DFT results

| compound | space group | system | functional | calculated energy band gap [eV] | experimental value |
|---|---|---|---|---|---|
| GeO4Si | Ima2 | - | HSE06@PBE | 5.84 | - |
| Mg3SeTe2 | P3m1 | - | GW (G0W0@PBE) | 3.01 | - |
| MoS2Se2W | P3m1 | under 2 GPa | PBE+D3(BJ) | 0.61 | MoS2Se2W (alloy, P63/mmc): optical gap = 1.74 eV (nanostructure, UV-Vis absorbance) |
| Al2As5In2Sb | R3m | - | PBEsol | 0.00 | - |
| AsBrV | Cmmm | under 1 GPa | PBEsol | 0.00 | - |
| tetragonal lead titanate | - | biaxially strained by -1.2% in the (100) plane | LAK | 2.47 | - |
| LaLiO4Ti | P4/nmm | biaxially strained by -1.5% in the (001) plane | r2SCAN+SOC | 2.71 | - |
| Bi2SSeTe | - | freestanding sheet, under an in-plane biaxial strain of +1.5% | r2SCAN | 1.48 | - |
| Cd4HgS2Te3 | Cm | +1% biaxial strain in the (100) plane | HSE06@PBE | 0.77 | - |
| SnZnO2 | P4mm | - | HSE06@PBE | 2.20 | - |
| Si2Sn | Cm | - | r2SCAN | 0.00 | - |
| AlIn4NP4 | R3m | - | r2SCAN+rVV10 | 0.00 | - |
| ScCrO3 | P4mm | at 3 GPa | PBEsol | 0.00 | - |
| MoN2W | P-3m1 | +3% biaxial (0001) strain at constant perpendicular cell length | PBE | 0.00 | - |
| Mg5Te6Zn | P31m | - | HSE06@PBE | 2.97 | - |
| Ta2Al3C4 | P63/mmc | -2% biaxial strain in the (11-20) plane | PBEsol | 0.00 | - |
| cubic perovskite cesium calcium fluoride | Pm-3m | - | HSE06 | 9.33 | - |
| Ruddlesden-Popper Ba2PbO4 | I4/mmm | at 10 GPa | r2SCAN | 1.85 | Ba2PbO4 (tetragonal, I4/mmm) at ambient pressure: band gap = 1.7 eV (powder) |
| neighborite (sodium magnesium fluoride) | - | - | PBE+D3 | 6.65 | - |
| β-quartz silica | - | - | HSE06@PBE | 7.45 | SiO2 (hexagonal, P3121): band gap = 8.9 eV (direct) |
| K2TaNbO6 | Pm | -2.25% biaxial strain in the (001) plane | HSE06@PBE | 3.65 | unstrained KTa0.5Nb0.5O3 (alloy): band gap = 3.6 eV |
| NbSe4Tl3 | I-43m | - | HSE06@PBE | 2.85 | - |
| CsH2O4Sb | P21 | - | PBE+D3(BJ) | 2.67 | - |
| O2PbZn | P4mm | uniaxial strain ∥ [110]: -1.2% | rVV10 | 1.44 | - |